DFT results

LDA run on Ti3V3C4 (No. 156) finished: DOS near EF (about ±0.2 eV) = 0.579 states/eV per atom, spin polarization near EF = 5.11 %, max. atomic spin moment ms = 0.455 Bohr magnetons
GAM run on Y2NiO4 (No. 139) finished: E_form = -2.1 eV per atom
PET-OMAD-S (machine-learned potential) run on InSnSb (F-43m) finished: E_form = 0.2 eV per atom
rev-vdW-DF2 run on H3Te2 (No. 1) finished: compression modulus = 9 GPa
MS-PBEl run on Rh8CuNi (No. 123), at p = 16 GPa finished: DOS near EF (about ±0.2 eV) = 1.173 states/eV per atom
r2SCAN+D3(BJ) run on C10H14N4O3 (No. 2) (remark: doubtful: the cell isn't fully relaxed) finished: hole effective mass mh* harmonically averaged over directions = 5.620 mₑ
PBEsol run on Ba2P2O7 (No. 12) finished: effective mass of electrons = 0.50 mₑ
vdW-DF-cx run on SnMoTe4 (Cm) (remark: doubtful: it includes the strain energy of another functional's geometry) finished: E_form = 0.0 eV per atom
r2SCAN run on AgSc4AlSe8 (P-42m), -2.4% uniaxial strain along [100] finished: calculated min. direct gap = 1.910 eV
LDA run on WMn2B4 (Immm) finished: net magnetic moment μ = 0.5 μ_B/atom
HSE06 run on Ti3Sn (No. 63), biaxially strained by -4.5% in the (001) plane finished: calculated band-gap energy = 0.0 eV
HSE06 run on HfTaAl (No. 194) finished: lowest optical-branch frequency at the BZ center (negative for an imaginary mode) = 81.49 cm⁻¹
MACE-MPA-0 (machine-learned potential) run on LuBiO3 (R3c) finished: arithmetic mean of the Voigt and Reuss shear moduli = 35.56 GPa, E_Hill = 93.37 GPa, elastic stiffness coefficient c11 = 144.4 GPa, elastic stiffness coefficient c12 = 74.61 GPa, elastic stiffness coefficient c13 = 45.64 GPa, elastic stiffness coefficient c33 = 132.6 GPa
optB88-vdW run on SiGe11 (No. 21) (remark: doubtful: it includes the strain energy of another functional's geometry) finished: E_form = 0.0 eV per atom
PBEsol run on MoAl12 (No. 204) finished: DOS near EF (about ±0.4 eV) = 0.341 states/eV per atom
r2SCAN run on Rb2GeBr2I2 (No. 139) finished: effective mass of electrons = 0.19 mₑ
optB88-vdW run on SrMoO4 (I41/amd) finished: volume per atom = 17 Å³ per atom [expt.: SrMoO4 (I41/a): volume = 14.55 Å³/atom (diffraction)]
PBEsol run on Ag5Zn4Al (No. 123) finished: lowest optical-branch frequency at the BZ center (negative for an imaginary mode) = 48.62 cm⁻¹
CHGNet 0.3.0+D3(BJ) (machine-learned potential) run on CSe2 (No. 62), at p = 4 GPa (remark: doubtful: it relaxed to a cell whose proportions differ from the given one's by over 8%) finished: volume per atom = 22 Å³ per atom
r2SCAN+D3(BJ) run on ZnTeSe2 (C2/m), on the lattice of HgTeSe2 finished: calculated min. direct gap = 0.394 eV
HSE06 run on Hg2Zn5S7 (I-4m2) finished: lattice constant a = 3.916 Å, lattice parameter c = 39.34 Å, volumetric mass density = 5.244 g cm⁻³, mean nearest-neighbour distance = 2.398 Å, d_min(S–first shell) = 2.356 Å, first-shell S bond distance (max.) = 2.541 Å
r2SCAN run on ReNiSn (No. 216) finished: θD from elastic constants = 291.9 K
HSE06 run on MgZrPd2 (No. 65) finished: DOS near EF (about ±0.2 eV) = 0.459 states/eV per atom
PET-OMat-S (machine-learned potential) run on Zn3InAlSe6 (No. 146) finished: E_form = -0.7 eV per atom
EV93 run on Sc2Bi4O9 (No. 12) finished: hole effective mass mh* harmonically averaged over directions = 0.901 mₑ
PBEsol run on Mg3CdWO6 (No. 160) finished: E_form = -1.9 eV per atom
optB88-vdW run on InAu2Sb (No. 123) (remark: without LO-TO splitting) finished: ω_max(Γ) = 136 cm⁻¹
r2SCAN run on Mg2InSbO6 (No. 146), uniaxially strained by +1% along [0001] finished: energy at which optical absorption first reaches 10 per micrometre = 4.117 eV, optical reflectivity at a wavelength of 589 nm = 10.37 %, refractive index at 589 nm = 1.950, extinction coefficient at 589 nm = 0.000, refractive index at 193 nm = 2.059, extinction coefficient at 193 nm = 0.538
r2SCAN run on BiNbO4 (No. 141) finished: θD from elastic constants = 313.2 K
r2SCAN+rVV10 run on Sc3Cu4 (No. 139), biaxially strained by +1.6% in the (001) plane finished: calculated band-gap energy = 0.0 eV
PET-OMat-S (machine-learned potential) run on LiIrSe2 (No. 164), at p = 4 GPa finished: compression modulus = 87 GPa
LDA run on PtLi7 (No. 225) finished: volume per atom = 15 Å³ per atom